First-principles data

With PBE+U linear response, we obtain for CaCuO2 (P4/mmm) (transition: Néel) a Curie-Weiss temperature by linear response of -384 K and a magnon bandwidth by linear response of 586 meV.
Calculations on Mn<sub>2</sub>CoGa (F-43m, No. 216) (transition: Curie) with PBE linear response yield a Curie-Weiss temperature by linear response of -1305 K, a magnon bandwidth by linear response of 636 meV and a spin-wave stiffness by linear response of 735 meV Å².
With r²SCAN linear response, we obtain for BaFe2O4 (Ama2) (transition: Néel) a Curie-Weiss temperature by linear response of -1489 K, a magnon bandwidth by linear response of 183 meV and a magnon speed by linear response of 55.9 km/s.
Calculations on CrSbS3 (Pnma) (transition: Curie) with PBE linear response yield a Curie-Weiss temperature by linear response of 154 K.
Calculations on KMnP (P4/nmm, No. 129) with r²SCAN linear response yield a Curie-Weiss temperature by linear response of -2435 K.
Calculations on Mn<sub>2</sub>GeRuO<sub>6</sub> (R3, No. 146) (transition: Curie) with PBE+U linear response yield a Curie-Weiss temperature by linear response of -264 K, a magnon bandwidth by linear response of 193 meV and a spin-wave stiffness by linear response of 104 meV Å².
With r²SCAN linear response, we obtain for Nb<sub>2</sub>MnCo<sub>2</sub>Ga (R-3m, No. 166) (transition: Curie) a Curie-Weiss temperature by linear response of 418 K.
With PBE linear response, we obtain for Li2ReO3 (P4/mmm) (transition: Néel) a Curie-Weiss temperature by linear response of -709 K, a magnon bandwidth by linear response of 393 meV and a magnon speed by linear response of 133.4 km/s.
With PBE+U linear response, we obtain for quadruple perovskite CaCu<sub>3</sub>Mn<sub>4</sub>O<sub>12</sub> (transition: Curie) a Curie-Weiss temperature by linear response of -105 K, a magnon bandwidth by linear response of 158 meV and a spin-wave stiffness by linear response of 136 meV Å².
With r²SCAN linear response, we obtain for Mn<sub>5</sub>P<sub>2</sub>Se<sub>2</sub> (P-3m1, No. 164) a Curie-Weiss temperature by linear response of -2278 K.
Calculations on Fe<sub>3</sub>CrO<sub>6</sub> (C2/m, No. 12) (transition: Curie) with r²SCAN linear response yield a Curie-Weiss temperature by linear response of -1401 K.
Calculations on Fe<sub>2</sub>Se<sub>3</sub> (C2/m, No. 12) with r²SCAN linear response yield a Curie-Weiss temperature by linear response of -3007 K.
With r²SCAN linear response, we obtain for NaLiCoN (Amm2, No. 38) a Curie-Weiss temperature by linear response of -1049 K.
With r²SCAN linear response, we obtain for FeOF (Pmn2<sub>1</sub>, No. 31) (transition: Néel) a Curie-Weiss temperature by linear response of -1468 K.
Calculations on CaCr<sub>3</sub>O<sub>4</sub> (Pm-3n, No. 223) (transition: Néel) with r²SCAN linear response yield a Curie-Weiss temperature by linear response of -692 K, a magnon bandwidth by linear response of 140 meV and a magnon speed by linear response of 37.3 km/s.
Calculations on BaMn<sub>3</sub>O<sub>4</sub> (Pmn2<sub>1</sub>, No. 31) (transition: Curie) with r²SCAN linear response yield a Curie-Weiss temperature by linear response of -814 K.
Calculations on Fe<sub>3</sub>Ni (R-3m, No. 166) (transition: Curie) with r²SCAN linear response yield a Curie-Weiss temperature by linear response of 2266 K and a magnon bandwidth by linear response of 677 meV.
With r²SCAN linear response, we obtain for PdSnF6 (I4/m) (transition: Néel) a Curie-Weiss temperature by linear response of -94 K, a magnon bandwidth by linear response of 22 meV and a magnon speed by linear response of 13.5 km/s.
Calculations on LiMn<sub>2</sub>Ge (Cmcm, No. 63) (transition: Néel) with PBE linear response yield a Curie-Weiss temperature by linear response of -420 K, a magnon bandwidth by linear response of 200 meV and a magnon speed by linear response of 57.8 km/s.
With r²SCAN linear response, we obtain for Ti<sub>2</sub>OI<sub>2</sub> (I4/mmm, No. 139) a Curie-Weiss temperature by linear response of -837 K and a mean-field Néel temperature by linear response of 847 K.
With PBE linear response, we obtain for YMnAsO (P4/nmm, No. 129) (transition: Néel) a Curie-Weiss temperature by linear response of -3678 K.
Calculations on La2GaMoO6 (P21/c) (transition: Néel) with r²SCAN linear response yield a Curie-Weiss temperature by linear response of -653 K, a magnon bandwidth by linear response of 139 meV and a magnon speed by linear response of 59.4 km/s.
With PBE linear response, we obtain for MnCo<sub>3</sub>N (Pm-3m, No. 221) (transition: Curie) a Curie-Weiss temperature by linear response of 887 K and a magnon bandwidth by linear response of 605 meV.
With r²SCAN linear response, we obtain for SrCaCo2N2 (Pmmm) (transition: Néel) a Curie-Weiss temperature by linear response of -797 K, a magnon bandwidth by linear response of 585 meV and a magnon speed by linear response of 295.3 km/s.
Calculations on CsMnCoAs<sub>2</sub> (P4/mmm, No. 123) (transition: Néel) with PBE linear response yield a Curie-Weiss temperature by linear response of 1001 K.
Calculations on Ruddlesden-Popper Sr<sub>2</sub>FeO<sub>4</sub> (transition: Curie) with PBE linear response yield a Curie-Weiss temperature by linear response of 986 K and a magnon bandwidth by linear response of 301 meV.
With r²SCAN linear response, we obtain for Tl<sub>4</sub>Cu<sub>2</sub>Fe<sub>4</sub>O<sub>9</sub> (P-1, No. 2) (transition: Néel) a Curie-Weiss temperature by linear response of -1310 K, a magnon bandwidth by linear response of 183 meV and a magnon speed by linear response of 44.6 km/s.
Calculations on LiFeAs (Pnma, No. 62) (transition: Néel) with PBE linear response yield a Curie-Weiss temperature by linear response of -372 K.
With r²SCAN linear response, we obtain for CaMn<sub>2</sub>Sb<sub>2</sub> (P-3m1, No. 164) a Curie-Weiss temperature by linear response of -1319 K.
With PBE linear response, we obtain for L21 Co<sub>2</sub>MnGe (transition: Curie) a Curie-Weiss temperature by linear response of 925 K, a magnon bandwidth by linear response of 679 meV and a spin-wave stiffness by linear response of 654 meV Å². In experiments on Co2MnGe (Fm-3m), the spin-wave stiffness is 380 meV Å² (film, 298 K, Brillouin light scattering).
Calculations on TlFeSe<sub>2</sub> (C2/m, No. 12) (transition: Néel) with r²SCAN linear response yield a Curie-Weiss temperature by linear response of -2283 K, a magnon bandwidth by linear response of 235 meV and a magnon speed by linear response of 96.7 km/s.
Calculations on rutile CrO<sub>2</sub> (transition: Curie) with r²SCAN linear response yield a Curie-Weiss temperature by linear response of 1053 K, a magnon bandwidth by linear response of 426 meV and a spin-wave stiffness by linear response of 409 meV Å². When it is measured, the spin stiffness is 112.3 meV Å² (assuming an isotropic stiffness, from the magnetisation by Bloch's law).